{"formula": "Sr₃ZrTi₂O₉", "sg": "P4/mmm", "xc": "PBE", "energy of formation [eV per atom]": -3.15}
{"formula": "PbSnSSe", "sg": "Pmm2", "xc": "r2SCAN", "energy of formation [eV per atom]": -0.55}
{"formula": "Ni3Cu5", "sg": "P2/m", "xc": "LDA", "remark": "doubtful: it includes the strain energy of another functional's geometry", "energy of formation [eV per atom]": 0.06}
{"formula": "ordered Sc₀.₆₂₅Al₀.₃₇₅N", "sg": "P3m1", "xc": "PET-MAD-S 1.6 (machine-learned potential)", "energy of formation [eV per atom]": -1.75}
{"formula": "YIn2", "sg": "P4/nmm", "xc": "PBEsol", "energy of formation [eV per atom]": -0.41}
{"formula": "ordered PbZr₀.₅Ti₀.₅O₃", "sg": "Pmm2", "xc": "LDA", "energy of formation [eV per atom]": -2.65}
{"formula": "NbN", "sg": "Fm-3m", "experiment": "NbN (phase not stated): formation enthalpy = -56.2 kcal/mol (298 K)", "xc": "optB88-vdW", "energy of formation [eV per atom]": -1.19}
{"formula": "Ti₃Fe₅", "sg": "Im3̄m", "xc": "PW91", "remark": "doubtful: it includes the strain energy of another functional's geometry", "energy of formation [eV per atom]": -0.27}
{"formula": "CaCoBO4", "sg": "Ccc2", "xc": "PBE+U", "energy of formation [eV per atom]": -2.52}
{"formula": "ordered ZrNiGe₀.₅Si₁.₅", "sg": "Pm", "xc": "PBE", "energy of formation [eV per atom]": -0.41}
{"formula": "LiCuO", "sg": "Cmcm", "experiment": "LiCuO (I4/mmm): formation enthalpy = -391.1 kJ/mol, or -1.351 eV/atom (powder, 298 K, HCl solution calorimetry at room temperature)", "xc": "PBE", "energy of formation [eV per atom]": -1.13}
{"formula": "Cu₂NiSe₃", "sg": "P6̄m2", "xc": "PBE", "energy of formation [eV per atom]": -0.09}
{"formula": "Ta₂MoIn", "sg": "Fm3̄m", "xc": "r2SCAN", "energy of formation [eV per atom]": 0.20}
{"formula": "Pb₂SnHgTe₄", "sg": "Imm2", "xc": "r2SCAN", "remark": "doubtful: it includes the strain energy of another functional's geometry", "energy of formation [eV per atom]": -0.30}
{"formula": "BaCuO₂", "sg": "Cmmm", "xc": "MACE-MPA-0 (machine-learned potential)", "energy of formation [eV per atom]": -1.67}
{"formula": "Al₂NP", "sg": "P3̄m1", "xc": "r2SCAN", "remark": "doubtful: it includes the strain energy of another functional's geometry", "energy of formation [eV per atom]": -0.30}